First-principles data

| crystal | space group | system | method | remark | result | measured |
|---|---|---|---|---|---|---|
| α-MnMoO4 | C2/m | - | r2SCAN meta-GGA | - | density 4.21 g/cm³; energy above competing phases 23 meV/atom; cohesive energy 5.51 eV/atom | density 4.05 g/cm³ (monoclinic, 298 K) |
| SNGS | P321 | - | G₀W₀@r²SCAN, with spin-orbit coupling where it matters, at 300 K | - | density-of-states mass of the holes by G0W0 8.66 mₑ | - |
| Sc₁₀Tl₄O₃(001) slab | I4/mmm | - | r2SCAN meta-GGA | - | surface energy 0.77 J/m2 | - |
| double perovskite Sr₂GdRuO₆ | - | - | r2SCAN meta-GGA | - | energy of formation -2.68 eV/atom | - |
| Sc₂GaV₂O₈ | C2/m | - | r2SCAN meta-GGA | the magnetic order is undecided | net moment 0.23 μB/atom | - |
| zircon-type lutetium orthovanadate | I4₁/amd | - | r2SCAN meta-GGA | - | net moment 0.00 μB/atom | - |
| Al11S16 | P-4m2 | - | r²SCAN, for the best-conducting or the mean polarisation | - | energy of the lowest plasmon for the best-conducting or the mean polarisation 1.06 eV | - |
| NbSe₅ | Cmcm | - | r2SCAN meta-GGA | - | width of the hyperbolic range of photon energy 0.06 eV; chroma C* 7; lightness L* 67; redness a* 1; yellowness b* 7; least plasma energy over polarisations 0.80 eV | - |
| orthorhombic CrVO4 | Cmcm | - | r2SCAN meta-GGA | - | lowest optical vibration 169 cm⁻¹ | - |
| Ge₃P₄ | P4̄3m | - | HSE06 hybrid DFT | - | calculated least direct gap 0.81 eV; calculated band gap with spin-orbit coupling 0.77 eV | - |
| Ba2TiSi2O8 | P4bm | - | r2SCAN meta-GGA | - | volume 14.7 Å³/atom | volume 14.55 Å³/atom (diffraction) |
| Na₃AlP₂ | Ibam | - | strained cells' stresses (r²SCAN) | - | longitudinal modulus, as AMSET was given it 53 GPa | - |
| Sr2PtGa | R3m | - | vdW-DF-cx | - | density 5.61 g/cm³; energy above competing phases 33 meV/atom; states at Fermi level 0.88 per eV per atom | - |
| TaVO5 | P212121 | - | r²SCAN+rVV10 | - | largest acousto-optic figure of merit for longitudinal sound 7.10 10⁻¹⁵ s³/kg; largest Brillouin figure n⁷p²/ρv 285 10⁻⁹ m² s/kg; change of the mean refractive index with pressure 9.73 10⁻³ per GPa; largest stress-optic coefficient 13.26 per TPa | - |
| LiLa₂RuO₆ | P2₁/c | - | r2SCAN meta-GGA | - | energy of formation -2.71 eV/atom | - |
| ScCoRu | Imma | - | r²SCAN, from the Fermi surface | - | mean plasma frequency 3.77 eV | - |
| In₃AsSe₃ | Cm | - | G₀W₀@r²SCAN (with r²SCAN's spin-orbit coupling added) | - | calculated excess of the least direct gap over the band gap by G0W0 with spin-orbit coupling 0.00 eV | - |
| rubidium pentasulfide(001) slab | P2₁2₁2₁ | - | r²SCAN+rVV10 | - | ionization energy 4.69 eV | - |
| Ti5Ga3O | P63/mcm | (21-32) surface | r2SCAN meta-GGA | - | surface energy 1.99 J/m2 | - |
| Ca2SnIrO6 | P21/c | gap: own, wavelength: 248, period: 100, width: 30, height: 150 | r²SCAN with the gap of VASP's r²SCAN, with independent particles | - | film's refractive index n at 248 nm 2.57; film's extinction coefficient k at 248 nm 0.65 | - |
| TmNiGe₂ | Cmcm | - | r2SCAN meta-GGA | - | volume 17.1 Å³/atom | - |
| Sc2GeTe4 | C2/m | - | AMSET without the carriers' screening of phonons (r²SCAN's bands fitted to HSE06's, with spin-orbit coupling) | - | share of polar phonons in the pure crystal's scattering of holes at 600 K 97 %; ratio of the best axis's peak power factor with holes at 600 K by AMSET to the worst axis's at that doping 5.9; peak power factor with holes at 600 K by AMSET along the best axis 23.4 μW/(cm K²); conductivity with 10¹⁹ holes per cm³ at 600 K by AMSET 27 S/cm; mobility with 10¹⁹ holes per cm³ at 600 K by AMSET 17 cm²/(V s) | - |
| CaSb₂Te₄ | R3̄m | - | HSE06 hybrid DFT | - | calculated band gap 0.71 eV | - |
| DyV2Fe10 | Immm | - | r2SCAN meta-GGA | - | bulk modulus 135 GPa | - |
| TaCo₃Ga₂ | P3̄m1 | - | r²SCAN+rVV10 | - | plasma frequency along a 2.02 eV; plasma frequency along b 2.02 eV; plasma frequency along c 2.32 eV; highest plasma frequency of any direction 2.32 eV | - |
| Ag₂HgSiO₄ | Fmm2 | - | r²SCAN+rVV10 with independent particles and HSE06's gap | - | spread of the onset of absorption between polarisations 0.32 eV; electronic permittivity by independent particles 4.48; limiting solar efficiency of a film 500 nm thick 20.5 %; absorption coefficient at 589 nm 3.69 per μm | - |
| Sc₂BiO | P4/nmm | - | r2SCAN meta-GGA | - | ratio of the second-greatest to the greatest of the three principal plasma energies 1; share of sunlight that a flat surface absorbs 56 %; transmittance of daylight through a film 10 nm thick 38 %; plasmonic quality −ε1/ε2 at 633 nm 0.00; reflectance at 633 nm 36 %; contrast of the reflectance between polarisations at 633 nm 2 points | - |
| SrAg₂In₃(100) slab | C2/m | - | r2SCAN meta-GGA | - | surface energy 0.73 J/m2 | - |
| half-Heusler titanium nickel tin | - | - | HSE06 hybrid DFT | - | calculated least direct gap 1.59 eV | - |
| YSbSe₃ | P2₁/m | - | r²SCAN+rVV10 | - | calculated band gap 1.05 eV | - |
| perovskite SrBiO₃ | - | - | r²SCAN+rVV10 | - | calculated least direct gap 1.43 eV | - |
| CuMg₂GaS₄(110) slab | Pmn2₁ | - | r2SCAN meta-GGA | - | surface energy 0.50 J/m2 | - |